{"compound": "AlPtS2", "space_group": "R-3m", "method": "PBEsol", "remark": "without LO-TO splitting", "highest zone-center phonon [cm-1]": 462}
{"compound": "CoNi2Ga", "space_group": "P4/mmm", "method": "HISS", "remark": "doubtful: the cell isn't fully relaxed", "calculated band gap [eV]": 0.00}
{"compound": "MgSc3O", "space_group": "Pm-3m", "system": "shear strain of +1.5% between the [110] and [001] directions", "method": "HSE12", "remark": "without LO-TO splitting", "highest zone-center phonon [cm-1]": 412}
{"compound": "Sr3Y2Ag2O5Se2", "space_group": "I4/mmm", "method": "LDA", "electron effective mass [m_e]": 0.23}
{"compound": "SbRh3", "space_group": "Pm-3m", "method": "PBEsol", "volume [Å³/atom]": 14.9}
{"compound": "PbZn4SeTe4", "space_group": "R3m", "method": "PBEsol", "formation energy [eV/atom]": -0.35}
{"compound": "hexagonal-diamond Ge", "space_group": "P63/mmc", "system": "started as lonsdaleite", "method": "WC", "remark": "doubtful: it includes the strain energy of another functional's geometry", "energy relative to the diamond structure [meV/atom]": 17.78}
{"compound": "Sr2SbBr", "space_group": "R-3m", "method": "GLLB-SC", "hole mass (harmonic mean over directions) [m_e]": 0.625}
{"compound": "ZnRuAs", "space_group": "P-62m", "method": "N12-SX", "calculated band gap [eV]": 0.00}
{"compound": "WMo2Cr", "space_group": "P4/mmm", "method": "r²SCAN", "elastic Debye temperature [K]": 436.0}
{"compound": "SnSTe", "space_group": "F-43m", "method": "HSE12", "remark": "doubtful", "calculated smallest direct gap [eV]": 0.683}
{"compound": "ScNbO4", "space_group": "P2/c", "system": "cell parameters taken from AlNbO4", "lab value": "unstrained ScNbO4 (monoclinic wolframite-type, P2/c): band gap 4.8 eV (powder, UV-vis diffuse reflectance)", "method": "HISS+SOC", "calculated smallest direct gap [eV]": 5.806}
{"compound": "ZnSnSe", "space_group": "P3m1", "method": "HSE06", "volume [Å³/atom]": 22.7}
{"compound": "Sc3FeO", "space_group": "Pm-3m", "method": "LDA", "volume [Å³/atom]": 15.0}
{"compound": "V6MoW3", "space_group": "Amm2", "method": "PBEsol", "density of states within about 0.2 eV of the Fermi level [states/eV per atom]": 0.985}
{"compound": "W3PN2", "space_group": "R32", "method": "PBEsol", "remark": "doubtful: the cell and its end members may not have kept one structure", "energy of mixing from WN and WP in the P-6m2 structure [meV/atom]": 262.4}
{"compound": "Ti2ZnGe3", "space_group": "Amm2", "system": "-2% equibiaxial strain in (100)", "method": "r²SCAN", "lowest optical phonon at the zone centre (negative if imaginary) [cm⁻¹]": 96.76}
{"compound": "LaGa2Si2", "space_group": "P-3m1", "method": "r²SCAN", "resistivity at 300 K [μΩ cm]": 38.3}
{"compound": "Ga3P2As", "space_group": "C222", "method": "r²SCAN", "formation energy [eV/atom]": -0.50}
{"compound": "Cu2SiS3", "space_group": "Cmc21", "system": "(001) plane strained biaxially by -3%, remaining dimensions unchanged", "method": "PBEsol", "remark": "without LO-TO splitting", "highest zone-center phonon [cm-1]": 581}
{"compound": "TaSe2", "space_group": "R-3m", "system": "-2.25% [11-20] uniaxial strain, lateral dimensions fixed", "method": "r²SCAN+D3(BJ)", "lowest optical phonon at the zone centre (negative if imaginary) [cm⁻¹]": 153.8}
{"compound": "AgCuZnSnTe4", "space_group": "I-4", "method": "MACE-MPA-0 (machine-learned potential)", "remark": "without LO-TO splitting", "highest zone-center phonon [cm-1]": 168}
{"compound": "Zr3Ti5N4", "space_group": "Imm2", "method": "HSE06", "longitudinal speed of sound in a polycrystal [km/s]": 7.866, "transverse speed of sound in a polycrystal [km/s]": 4.449, "elastic Debye temperature [K]": 618.4}
{"compound": "SrLaAg2Ge2", "space_group": "P-3m1", "method": "PBEsol", "bulk modulus [GPa]": 59}